Computed values

PdNbTaTe6 (Cm) was studied in rVV10, where its volume equals 28 Å³/atom.
Within PET-OMAD-S (machine-learned potential), MoZr2C2 (P-6m2) is found to have a formation energy of -0.5 eV/atom.
Within DFT (r2SCAN), SnMg6SiNF (F-43m) (uniaxially strained by -2.4% along [111], zero transverse strain) is found to have a mean distance to the nearest neighbour of 2.279 Å, a shortest distance from Mg to its first shell of neighbours of 2.075 Å and a longest distance from Mg to its first shell of neighbours of 2.240 Å.
GeBiSe3 (R-3) (same cell size and shape as SiBiSe3) was studied in GW (G0W0 from HSE06), where its calculated smallest direct gap equals 1.375 eV.
Within DFT (LDA), C2H6Br5SeTa (Cmc21) (remark: doubtful: it includes the strain energy of another functional's geometry) is found to have a formation energy of -0.6 eV/atom.
monoclinic BaBiO3 (C2/m) (+4.5% uniaxial strain along [001], other dimensions held) was studied in DFT (r2SCAN), where its energy relative to the unstrained cell equals 19.87 meV/atom and its uniaxial stress, positive in tension equals 8.559 GPa.
Within MACE-MPA-0 (machine-learned potential), Cu7W (I4/mmm) is found to have a shear modulus (Hill average) of 35.76 GPa, a Young's modulus (Hill average) of 99.89 GPa, an elastic constant C11 of 275.5 GPa, an elastic constant C12 of 44.32 GPa, an elastic constant C13 of 157.8 GPa and an elastic constant C33 of 187.9 GPa.
Within WC, B-V2O5 (C2/c) is found to have a volume of 10 Å³/atom. When V2O5 (Pmmn) is measured, the volume is 12.91 Å³/atom (diffraction).
Within PET-OMat-S (machine-learned potential), Al4Au3La2Ge (P-4m2) (-1% [100] uniaxial strain) is found to have an energy relative to the unstrained cell of 0.724 meV/atom and a uniaxial stress, positive in tension of -1.089 GPa.
Within MS0, SnCa3Ge5P6 (Cm) is found to have a density of states within about 0.4 eV of the Fermi level of 0.090 states/eV per atom.
Within DFT (r2SCAN), ZnPtY2O6 (R-3) is found to have a hole mass (harmonic mean over directions) of 1.474 m_e.
Within MACE-MPA-0 (machine-learned potential), AlZnSbSe (R3m) is found to have an elastic constant C44 of 19.59 GPa, a Poisson's ratio (Hill average) of 0.302, a longitudinal speed of sound in a polycrystal of 4.173 km/s, a transverse speed of sound in a polycrystal of 2.221 km/s and an elastic Debye temperature of 246.2 K.
Within r2SCAN-L, ReTe2Cl12 (P-1) (-1.2% uniaxial strain along [001]) is found to have a largest spin moment on one atom of 2.216 μB.
Within vdW-DF, ZnSiO3 (R3c) is found to have a formation energy of -2.3 eV/atom. As measured, ZnSiO3 (phase not stated) has a formation enthalpy of -1232 kJ/mol (298 K).
OsLu2LiO6 (P21/c) was studied in hybrid DFT (HSE06), where its largest spin moment on one atom equals 2.178 μB.
antifluorite magnesium germanide (Fm-3m) was studied in MACE-MPA-0 (machine-learned potential), where its volume equals 22 Å³/atom.
Within DFT (r2SCAN), Al2AgS4 (P-42m) (biaxially strained by +1% in the (001) plane) is found to have a volume of 22 Å³/atom.
Within DFT (r2SCAN), Ba2CuBr6 (I4/mmm) is found to have a calculated band gap of 0.0 eV.
IAtCl2 (P-1) (under an applied pressure of 1 GPa) was studied in ωB97X, where its calculated band gap equals 5.3 eV.
Within DFT (r2SCAN), a 2D form of bismuth oxyiodide (isotropic in-plane strain of +1.5%) is found to have an electron affinity of 4.9 eV.
Within DFT (PBEsol), SnFe2 (P-3m1) (spin-polarized, FM) is found to have a calculated band gap of 0.0 eV.
Within optB88-vdW, yttrium oxytelluride (I4/mmm) (biaxially strained by +1% in the (110) plane) is found to have a volume of 20 Å³/atom.
Within TASK, Al3Cu2NiZrSc2 (Amm2) is found to have a density of states within about 0.2 eV of the Fermi level of 0.433 states/eV per atom.
SrCuSeF (P4/nmm) was studied in PET-MAD-S 1.6 (machine-learned potential), where its elastic constant C44 equals 35.93 GPa, its Poisson's ratio (Hill average) equals 0.295, its longitudinal speed of sound in a polycrystal equals 4.344 km/s, its transverse speed of sound in a polycrystal equals 2.343 km/s and its elastic Debye temperature equals 296.1 K.